1. LaRuSi (P4/nmm), Ni substituting for Ru, 1 in 8: PBEsol substitution energy 0.2 eV
2. pseudobrookite-type magnesium dititanate(001), t_film = 5.1 Å: RPBE electron affinity 2.9 eV
3. AlN (F-43m), neutral Li interstitial, 32-atom cell: MS2 (remark: doubtful) net spin moment of the cell 0.207 μB, largest spin moment on one atom 0.002 μB
4. Zr3O (zirconium oxide) (No. 182): PBEsol density of states within about 0.4 eV of the Fermi level 0.687 states/eV per atom
5. Zr3CN2 (No. 164), neutral interstitial N, 36-site supercell, all Δμ = 0 relative to the elemental phases: LDA (remark: doubtful: it includes the strain energy of another functional's geometry) formation energy 1.6 eV
6. In2GaP3 (indium gallium phosphide) (No. 156), neutral In-on-Ga antisite (site 2 of 2), 36-site supercell, all Δμ = 0 relative to the elemental phases: optB88-vdW (remark: doubtful: it includes the strain energy of another functional's geometry) formation energy 0.4 eV
7. B2 NiAl (Pm-3m), (110) surface, 12.1 Å film: PBE work function 4.8 eV; vs lab value: work function = 4.8 eV (single crystal, (110) face)
8. ordered CrSiTe0.5S2.5, atomically thin sheet: rSCAN (remark: not the ground state) magnetic moment 0.6 μB per atom